compound	symmetry	case	method	remark	result	measured
VMnO4	Pmn21	-	PBE+U	-	net magnetic moment μ 0.67 μB per atom	-
indium metal (In)	Im-3m	-	PBE+SOC	-	density of states within about 0.2 eV of the Fermi energy 0.488 states/eV per atom; avg. Fermi velocity vF 14.04 10⁵ m/s	-
manganese bismuthide (MnBi)	P63/mmc	(0001) biaxial strain, ε = +1.2%	PBEsol	-	net magnetic moment μ 1.68 μB per atom	unstrained MnBi (NiAs type, low-temperature phase, P63/mmc): saturation moment per atom = 1.92 μB
In3Au	I4/mmm	-	PBEsol	-	mass density 10.10 g/cm³; unit-cell parameter a 4.464 Å; mean Au-site bond distance (CN = 12) 3.157 Å	-
VInP2Br2	P-6m2	uniaxial strain ε = -3% along [1-100]	revTPSS	-	density of states within about 0.2 eV of the Fermi energy 0.571 states/eV per atom	-
WNbS2Se2	P3m1	-	LDA	doubtful: it includes the strain energy of another functional's geometry	ΔEf -0.93 eV/atom	-
Nb4W3Mo	Pm	-1.5% biaxial strain in the (001) plane	PET-MAD-S 1.6 (machine-learned potential)	-	strain-induced change in total energy 6.046 meV atom⁻¹; average of the two in-plane principal stresses (tension taken as positive) -3.884 GPa	-
Zn5Mg3O8	Pm	-	PBE	-	volume 12.3 A^3/atom	-
ZrSi2C2Sn	P3m1	-	PET-OMAD-S (machine-learned potential)	-	ΔEf 0.27 eV/atom	-
Ga2Cu2SSe3	P3m1	-	optB88-vdW	-	ΔEf -0.28 eV/atom	-
In5AlP6	P-4m2	at 6 GPa	PET-MAD-S 1.6 (machine-learned potential)	-	volume 23.0 A^3/atom	-
Sb2POBr	P4/nmm	-	SevenNet-0 (machine-learned potential)	-	ΔEf -0.60 eV/atom	-
VNb2HfO8	Cmmm	-	PBE	-	calculated energy band gap 0.00 eV	-
TiTa3C4	P3m1	-	LDA	-	mass density 9.956 g/cm³; mean distance to the closest neighbouring atom 2.040 Å; unit-cell parameter a 3.388 Å; c 10.72 Å; mean Ta-site bond distance (CN = 4) 2.059 Å	-
BiSmCuO4	I4mm	+2.4% uniaxial strain along [100]	PBE	-	volume 14.1 A^3/atom	-
TaMnFe	Amm2	-3% uniaxial strain along [100]	PBEsol	-	volume 12.3 A^3/atom	-
BiHgCa	F-43m	fixed CaAuBi cell	PBE+D3	-	density of states within about 0.2 eV of the Fermi energy 0.593 states/eV per atom; avg. Fermi velocity vF 5.663 10⁵ m/s	-
GeSn3O8	C2/m	-	LAK	-	calculated Eg (direct) 1.933 eV	-
tetragonal germanium(IV) sulfide	I-42d	-	PET-MAD-S 1.6 (machine-learned potential)	-	volume 24.3 A^3/atom	volume = 22.88 Å³/atom (diffraction)
CdZn2O3	Cm	+1.5% uniaxial strain along [100]	HSE06@PBE	-	calculated energy band gap 1.76 eV	-
Ga6PAs5	Cm	-2.25% biaxial strain in the (001) plane	HSE06@PBE	-	calculated energy band gap 1.31 eV	-
alpha-quartz SiO2	P3221	+3% uniaxial strain along [1-100]	HSE06	-	calculated Eg (direct) 7.704 eV	unstrained SiO2 (P42/mnm): optical gap = 8.75 eV (single crystal, 290 K, optical absorption threshold)
NbVLi2O6	R3	fixed Li2TaNbO6 cell	PBEsol	-	directionally averaged hole effective mass (harmonic mean) 2.394 mₑ	-
In2CS	P3m1	(0001) biaxial strain, ε = +2%	PBEsol	-	unit-cell parameter a 3.866 Å; c 6.558 Å; mass density 5.354 g/cm³; mean distance to the closest neighbouring atom 2.287 Å; minimum first-shell distance around S 2.566 Å; distance from S to its farthest first-shell neighbor 2.740 Å	-
HfTaC2	P4/mmm	-	PET-OMAD-S (machine-learned potential)	-	volume 11.5 A^3/atom	-
orthorhombic perovskite calcium ruthenium trioxide	-	uniaxial strain ε = +0.8% along [100]	PBEsol	-	density of states within about 0.4 eV of the Fermi energy 0.670 states/eV per atom; spin polarization P close to the Fermi level -13.23 %; maximum local spin moment 0.626 μB; strain-induced change in total energy 0.353 meV atom⁻¹; uniaxial stress (tension positive) 1.334 GPa	-
cobalt monoaluminide (CoAl)	P-6m2	-	PBEsol	-	density of states within about 0.2 eV of the Fermi energy 0.691 states/eV per atom; avg. Fermi velocity vF 4.329 10⁵ m/s; spin polarization P close to the Fermi level -10.68 %; maximum local spin moment 0.637 μB	-
Hf2MoCN2	P3m1	-	PET-MAD-S 1.6 (machine-learned potential)	-	G_VRH 117.5 GPa; Young's modulus E in the Hill approximation 300.9 GPa; c11 394.6 GPa; c12 156.4 GPa; c13 147.7 GPa; c33 359.3 GPa	-
Sn2NiCu3Ag2	R3m	under an applied pressure of 4.5 GPa	r2SCAN	-	volume 15.0 A^3/atom	-
Ta2LiS4	-	2D sheet	r2SCAN	-	calculated energy band gap 0.00 eV	-
ZrHf3CP3	Amm2	-	PBE	-	volume 16.8 A^3/atom	-
Al2GaBN4	Pmm2	-	rev-vdW-DF2	-	directionally averaged hole effective mass (harmonic mean) 2.165 mₑ	-